compound & space group & system & experimental value & theory & remark & result \\
\hline
SSe₂Zn₃ & Cc & p-type conduction & - & r²SCAN + SOC & - & highest power factor normalised by the relaxation time at 300 K 8.9 ×10¹⁰ W/(m K² s); highest power factor normalised by the relaxation time at 600 K 31 ×10¹⁰ W/(m K² s); highest power factor normalised by the relaxation time at 900 K 56 ×10¹⁰ W/(m K² s) \\
Nb6AlTe & Pm-3 & - & - & r²SCAN & - & ω_max 294 cm⁻¹; DOS-weighted average phonon frequency ωav 169 cm⁻¹; Debye temp. (from avg. phonon frequency) 325 K; widest gap in the phonon density of states 57 cm⁻¹; zero-point energy (ZPE) 31.5 meV atom⁻¹; specific heat capacity at constant volume cV (T = 298 K) 0.264 J/(g K) \\
SeZn & R3m & T/K = 300 & - & r²SCAN & - & median mean free path (MFP) of heat-conducting phonons 110 nm; median vg of heat-carrying phonons 2.3 km s⁻¹; median τ of heat-carrying phonons 47 ps \\
FeLaO₆SnSr & Pc & - & - & r²SCAN+U and HSE06 & signs depend on the cell's orientation & piezoelectric stress constant (e31) -0.05 C/m²; piezoelectric stress constant (e32) 0.07 C/m²; piezoelectric stress constant (e33) 0.07 C/m²; piezoelectric stress constant (e35) -0.07 C/m² \\
O₅VY₂ & C2/c & - & - & r²SCAN+U & - & one-dimensional r.m.s. amplitude of vibration of yttrium atoms at 0 K 0.037 Å; one-dimensional r.m.s. amplitude of vibration of vanadium atoms at 0 K 0.040 Å; one-dimensional r.m.s. amplitude of vibration of oxygen atoms at 0 K 0.060 Å \\
Mg2VO3 & P-3m1 & - & - & PBEsol+U & - & static dielectric constant 10.1 \\
AgMnSe2 & R3m & - & - & r²SCAN & - & ω_max 237 cm⁻¹; DOS-weighted average phonon frequency ωav 121 cm⁻¹; Debye temp. (from avg. phonon frequency) 233 K; widest gap in the phonon density of states 16 cm⁻¹; zero-point energy (ZPE) 22.6 meV atom⁻¹; specific heat capacity at constant volume cV (T = 298 K) 0.300 J/(g K) \\
scheelite-type HfSiO4 & I41/a & at 300 K & HfSiO4 (I41/amd): thermal conductivity = 13.3 W/(m K) (polycrystal, 97.6% dense, 303 K, laser flash and hot disk) & r²SCAN & - & lattice thermal conductivity 16 W m⁻¹ K⁻¹; isotope-pure lattice thermal conductivity (LTC) 16 W m⁻¹ K⁻¹; κ_lat (grain size 100 nm) 8.4 W m⁻¹ K⁻¹; thermal diffusivity due to phonons 5.5 mm²/s; heat capacity at constant volume (Cv) 2.81 MJ/(m³ K); anharmonic phonon line width in % of frequency (heat-capacity-weighted average) 0.89 \\
AgAlSSe & I2₁2₁2₁ & T/K = 300 & - & r²SCAN & - & lattice thermal conductivity 0.70 W m⁻¹ K⁻¹; isotope-pure lattice thermal conductivity (LTC) 0.70 W m⁻¹ K⁻¹; κ_lat (grain size 100 nm) 0.63 W m⁻¹ K⁻¹; thermal diffusivity due to phonons 0.43 mm²/s; heat capacity at constant volume (Cv) 1.64 MJ/(m³ K); anharmonic phonon line width in % of frequency (heat-capacity-weighted average) 5.0 \\
InSbSe₄ & P2/m & T/K = 300 & - & r²SCAN+rVV10 & - & lattice thermal conductivity 4.4 W m⁻¹ K⁻¹; isotope-pure lattice thermal conductivity (LTC) 4.4 W m⁻¹ K⁻¹; κ_lat (grain size 100 nm) 3.1 W m⁻¹ K⁻¹; thermal diffusivity due to phonons 2.9 mm²/s; heat capacity at constant volume (Cv) 1.53 MJ/(m³ K); anharmonic phonon line width in % of frequency (heat-capacity-weighted average) 2.0 \\
BeBr₂ & Ibam & - & - & r²SCAN and r²SCAN+rVV10 & - & static dielectric constant 4.0 \\
Na2PdP2O7 & C2/c & - & - & r²SCAN + SOC & The holes are so heavy that they may hop rather than move in bands, which the calculation assumes & relaxation-time-normalized electrical conductivity of the undoped crystal at 900 K 5.5e-05 ×10¹⁸ per Ω m s \\